First-principles data

With r2SCANh, we obtain for monoclinic Be₂Sn₂As₃P (C2, No. 5) a theoretical band gap of 1.46 eV.
Experiment gives ZnCN2 (I-42d) a band gap of 4.32 eV (indirect gap). With DD-RSH-CAM with spin-orbit coupling, we obtain for ZnCN2 (I-42d) a theoretical band gap of 6.27 eV.
Experiment gives CsErZnTe3 (Cmcm) a band gap of 2.12 eV (approximate value). Calculations on orthorhombic CsErZnTe₃ (Cmcm, No. 63) with HSEsol (remark: 4f levels left out) yield a theoretical band gap of 2.01 eV.
When Zn3N2 (cubic anti-bixbyite, Ia-3) is measured, the band gap is 1.2 eV (film, optical transmittance and reflectance). With HSE, we obtain for Zn3N2 (Ia-3) a theoretical band gap of 0.88 eV.